Simulation summary

At the r2SCAN level, monoclinic Ge3PbSe2Te2 in Cm shows a lowest optical phonon at the zone centre (negative if imaginary) of 47.28 cm⁻¹.

At the PBEsol level, rhombohedral CsSTeY in R3m shows a static dielectric constant of 13.7.

According to PET-OMAD-S (machine-learned potential), monoclinic AsHSr in P2_1/m (biaxially strained by -0.8% in the (010) plane) has a volume of 21.1 Å³ per atom.

At the r2SCAN level, rhombohedral BaPdSrZn in R3m shows a resistivity from phonons at 300 K (in the basal plane) of 30.79 μΩ cm, a resistivity from phonons at 300 K (along c) of 33.25 μΩ cm, an electron-phonon coupling constant λ of 0.201 and an electrons' mean free path at 300 K of 10.45 nm.

When unstrained AgAlS2 (I-42d) is measured, the volume is 20.80 Å³/atom (diffraction). According to vdW-DF-C09, chalcopyrite AgAlS2 in I-42d (+2% uniaxial strain along [001]) has a volume of 21.1 Å³ per atom.

According to r2SCAN, trigonal Hg4S7SeZn4 in P3m1 has a density of 6.173 g/cm³, a mean distance to the nearest neighbour of 2.404 Å, a lattice constant a of 3.989 Å, a lattice constant c of 26.69 Å and a mean distance from the Hg site to its 4 nearest neighbours of 2.556 Å.

At the HSE06 level, orthorhombic Ni2SiSr in Pmmn shows a density of states within about 0.2 eV of the Fermi level of 0.256 states/eV per atom.

According to TASK, tetragonal AlInSe4Sr in P4/nbm has a mean electron effective mass of 0.28 electron masses.

At the PBEsol level, triclinic GaPt10Sn in P-1 shows a bulk modulus of 253 GPa.

According to OFR2, monoclinic MoS4Zn in P2/c has a volume of 20.4 Å³ per atom.

According to PBEsol, orthorhombic BaS3Zr in Cmmm (remark: doubtful) has a mean electron effective mass of 0.27 electron masses.

At the PET-MAD-S 1.6 (machine-learned potential) level, monoclinic AsCd2Ge2P3 in C2 shows a transverse speed of sound in a polycrystal of 2.623 km/s and an elastic Debye temperature of 305.8 K.

At the PBEsol level, monoclinic BrCl3Fr6H2 in Cm shows a volume of 40.9 Å³ per atom.

According to LDA, cubic In2Pd in Fm-3m has a bulk modulus of 103 GPa.

According to PBEsol+D3(BJ), cubic AgSbSn in F-43m (remark: doubtful) has a lowest optical phonon at the zone centre (negative if imaginary) of 85.62 cm⁻¹.

At the PBEsol+U level, cubic BRh3Sm in Pm-3m shows a calculated band gap of 0.00 eV.